DFT results

Compound  Space group  Case  Method  Remark  Result  experiment
chalcostibite CuS2Sb  Pnma, no. 62  (100) in-plane biaxial strain of +2.4%  DFT (r2SCAN)  -  lowest optical phonon frequency at Γ (imaginary shown as negative) 31.47 cm⁻¹; lattice thermal conductivity at 300 K, averaged over x, y and z 2.726 W/(m·K); isotopically pure lattice thermal conductivity κ_pure at 300 K, averaged over x, y and z 2.735 W/(m·K)  unstrained CuS2Sb (Pnma): thermal conductivity 1.5 W/(m K) (300 K)
trigonal NbNiTe  P3m1, no. 156  -  BEEF-vdW  -  near-Fermi-level density of states (DOS, window half-width ≈ 0.2 eV) 0.954 states/eV per atom; average Fermi velocity 2.519 10⁵ m/s; G_VRH 28.50 GPa; Young's modulus E in the Hill approximation 78.22 GPa; C11 180.7 GPa; C12 95.03 GPa  -
CaCu2SiTe4  I-42m  -  DFT (PBEsol)  -  lowest optical phonon frequency at Γ (imaginary shown as negative) 12.31 cm⁻¹  -
monoclinic Cd2HgSeTe2  Cm, no. 8  strained +2.25% in shear between [001] and [010]  DFT (r2SCAN)  -  lowest optical phonon frequency at Γ (imaginary shown as negative) 25.37 cm⁻¹  -
Ti2RuRh  Fm-3m  -  DFT (r2SCAN)  -  EPC constant λ 0.679; electronic mean free path ℓ at 300 K 3.255 nm  -
monoclinic NbO6Pb2Y  C2/m, no. 12  -  DFT (PBEsol)  -  average electron effective mass 0.33 mₑ  -
orthorhombic BeSeTe4Zn4  Imm2, no. 44  -  hybrid DFT (HSE06)  -  calculated lowest direct band-gap energy E_dir 2.360 eV  -
tetragonal MgO2Zn  P4/nmm, no. 129  (001) in-plane biaxial strain of -2%  rSCAN  -  calculated lowest direct band-gap energy E_dir 3.830 eV  MgO2Zn (alloy, P63mc): band gap 4.5 eV (film)
tetragonal Ni3Rh2  I4/mmm, no. 139  -  SOGGA  -  net magnetization 0.21 μB per atom  -
CaAg2SnTe4  I-42m  -  MS0  -  calculated lowest direct band-gap energy E_dir 0.783 eV  -
tetragonal Ag2InScTi2  I4mm, no. 107  -  PBEsol+DMFT  -  largest persistent d-electron local moment in the paramagnet 1.107 μB; max. instantaneous d moment 1.929 μB; ratio of the quasiparticle effective mass to the band mass 1.702  -
orthorhombic Al4As2PSb  Pmm2, no. 25  -  PET-MAD-S 1.6 (machine-learned potential)  -  lowest optical phonon frequency at Γ (imaginary shown as negative) 72.60 cm⁻¹; lattice thermal conductivity at 300 K, averaged over x, y and z 32.18 W/(m·K); isotopically pure lattice thermal conductivity κ_pure at 300 K, averaged over x, y and z 32.52 W/(m·K)  -
tetragonal LiMgY2  P4mm, no. 99  -  DFT (r2SCAN)  doubtful  ρab (phonon-limited, 300 K) 145.9 μΩ·cm; phonon-limited resistivity along the c axis at 300 K 242.5 μΩ·cm; EPC constant λ 1.373; electronic mean free path ℓ at 300 K 1.253 nm  -
Cs2LiAlCl6  Fm-3m  at 0.5 GPa  DFT (r2SCAN)  -  lowest optical phonon frequency at Γ (imaginary shown as negative) 63.56 cm⁻¹; mean clamped-ion dielectric constant 2.898; static refractive index n(0) averaged over directions 1.702; optical birefringence (extraordinary minus ordinary) 0.000  -
orthorhombic LuMoN3  Ama2, no. 40  -  DFT (PBEsol)  -  average electron effective mass 1.00 mₑ  -
Na2ZnO2  R-3m  on the lattice of Na2NiO2  DFT (r2SCAN)  -  lowest optical phonon frequency at Γ (imaginary shown as negative) 83.26 cm⁻¹  -